Al₃ScO₆ (Cm); GGA-PBEsol; total (electronic + ionic) dielectric constant: 10.7
carbon (Fd3̄m), (111) biaxial strain, ε = -1%; GGA-PBEsol; total (electronic + ionic) dielectric constant: 5.8; vs observed: unstrained C (cubic, Fd-3m): static permittivity 5.7
wurtzite ZnSe (P63mc), -1.5% biaxial strain in the (0001) plane; GGA-PBEsol (remark: doubtful); total (electronic + ionic) dielectric constant: 9.8; vs observed: unstrained ZnSe (F-43m): static permittivity 9.1 (clamped)
SnZrSr₂O₆ (I4/m), uniaxial strain ∥ [001]: +1.6%; GGA-PBEsol; total (electronic + ionic) dielectric constant: 25.9
Al₃P₂As (Pmm2); GGA-PBE; total (electronic + ionic) dielectric constant: 10.8
ordered In₀.₅Ga₀.₅BN₂ (P4̄2m); GGA-PBE; total (electronic + ionic) dielectric constant: 14.7
ordered Sc₀.₅Al₀.₅N (P3m1), at a pressure of 15 GPa; r²SCAN; total (electronic + ionic) dielectric constant: 57.6
LuYO₃ (P3m1), +3.6% biaxial (0001) strain at constant perpendicular cell length; GGA-PBE; total (electronic + ionic) dielectric constant: 34.2
AlP (F-43m), on the lattice of AlAs; DFT-LDA; total (electronic + ionic) dielectric constant: 11.4; vs observed: unstrained AlP (zincblende, F-43m): static permittivity 9.8 (298 K)
Th2N2Se (I4/mmm); GGA-PBEsol; total (electronic + ionic) dielectric constant: 42.5
HfSiO4 (I-4m2); DFT-LDA; total (electronic + ionic) dielectric constant: 13.4; vs observed: HfSiO4 (amorphous): static permittivity 11
GeTiO₄ (Cmmm); GGA-PBEsol (remark: doubtful); total (electronic + ionic) dielectric constant: 65.2
fluorite CdF2 (Fm-3m); GGA-PBEsol; total (electronic + ionic) dielectric constant: 8.1; vs observed: static permittivity 8.33 (fluorite, 298 K)
ordered In₀.₅Sc₀.₅N (P3m1), uniaxial ε_[11̄00] = +2%, ε⊥ = 0; GGA-PBEsol; total (electronic + ionic) dielectric constant: 13.5
wurtzite GaN (P63mc); GGA-PBEsol; total (electronic + ionic) dielectric constant: 10.4; vs observed: static permittivity 9 (300 K)
zirconium orthogermanate (P4/nbm); GGA-PBEsol; total (electronic + ionic) dielectric constant: 21.0
cubic gallium monophosphide; r²SCAN; total (electronic + ionic) dielectric constant: 11.4; vs observed: static permittivity 11.1 (zincblende, 298 K)
CdK₄P₂ (R3̄m), uniaxial ε_[112̄0] = +1.6%, ε⊥ = 0; r²SCAN (remark: doubtful); total (electronic + ionic) dielectric constant: 8.0
ordered Mo₀.₂₅W₀.₇₅S₂ (R3m), -2.25% biaxial (0001) strain at constant perpendicular cell length; PBE+D3(BJ); total (electronic + ionic) dielectric constant: 12.2
H4NF (P63mc), -1% biaxial strain in the (0001) plane; DFT-LDA; total (electronic + ionic) dielectric constant: 3.8
cubic strontium tin oxide; GGA-PBEsol; total (electronic + ionic) dielectric constant: 78.5; vs observed: SrSnO3 (perovskite, Pnma): static permittivity 18 (ceramic, 293 K, at 1 MHz)
rock-salt NaBr (Fm-3m); GGA-PBE; total (electronic + ionic) dielectric constant: 7.2; vs observed: static permittivity 6
ZnHg₂Se₃ (C2); GGA-PBE (remark: doubtful); total (electronic + ionic) dielectric constant: 15.8
rock-salt LiCl (Fm-3m), +4.5% biaxial strain in the (110) plane, other dimensions held; GGA-PBEsol; total (electronic + ionic) dielectric constant: 20.4; vs observed: unstrained LiCl (Fm-3m): static permittivity 11.95 (tabulated)